Calculated properties

Crystal & Symmetry & System & measured & Theory & Remark & Result \\
\hline
Cd2Mg4YLa & P4/mmm & - & - & vdW-DF2 & - & c33 62.47 GPa; c44 30.49 GPa; ν_H 0.259; polycrystalline longitudinal sound velocity 3.912 km/s; aggregate shear-wave velocity V_S 2.230 km/s; Debye temperature from elastic wave velocities 251.1 K \\
Ga2IrBa & R-3m & (11-20) face, 6.4 Å film & - & vdW-DF3-opt1 & doubtful: it includes the strain energy of another functional's geometry & surface formation energy 1.09 J/m2 \\
MgEr2 & I4/mmm & - & - & DFT-PBEsol & - & lattice parameter a 3.629 angstrom; lattice parameter c 13.20 angstrom; theoretical density 6.852 g/cm3; average nearest-neighbour interatomic distance 3.275 angstrom; min. internuclear distance 3.275 angstrom \\
ordered Hf2.5Zr0.5C2N & P3m1 & substitutional sulfur on the carbon site (S(C)) (site 1 of 4), 1 in 16 & - & hybrid DFT (HSE06) & - & density of electronic states g(E) within roughly 0.4 eV on either side of the Fermi level 0.161 states/eV per atom \\
Ca2NiTe4O10Cl2 & P-1 & neutral Te vacancy (3-fold site), 38-atom cell, from the pure elements & - & hybrid DFT (HSE06) & doubtful: it includes the strain energy of another functional's geometry & formation energy E_f 7.67 eV \\
Ga2ZnPdSc4 & R-3m & - & - & DFT (LDA) & - & calculated band-gap energy 0.00 eV \\
MnLiF4 & P21/c & (001) face, 13.1 Å film & - & LDA+U & - & maximum local spin moment 3.718 μB \\
quaternary Heusler CrFeCoGe & F-43m & (110) surface, 4.0 Å film & - & BEEF-vdW & doubtful: it includes the strain energy of another functional's geometry & surface formation energy 1.84 J/m2 \\
TaSrNO2 & I4cm & - & TaSrNO2 (tetragonal perovskite, I4/mcm): band gap 2.1 eV (powder, diffuse reflectance) & hybrid DFT (HSE06) & - & calculated band-gap energy 2.78 eV \\
SnTaSe2 & P63/mmc & (11-20) face, 5.1 Å film & - & hybrid DFT (HSE06) & doubtful: it includes the strain energy of another functional's geometry & surface formation energy 0.90 J/m2 \\
ordered Hf0.5Ti0.5N & P-3m1 & substitutional tantalum on the hafnium site (Ta(Hf)) (site 2 of 2), 11.1% Ta & - & DFT (r2SCAN) & - & density of electronic states g(E) within roughly 0.4 eV on either side of the Fermi level 0.363 states/eV per atom \\
NaKTeBr6 & P312 & - & - & PET-OMat-S (machine-learned potential) & - & modulus of rigidity (Hill average) 3.29 GPa; Young's modulus (Voigt–Reuss–Hill average) 8.75 GPa; c11 16.08 GPa; c12 8.74 GPa; c13 5.86 GPa; c33 8.90 GPa \\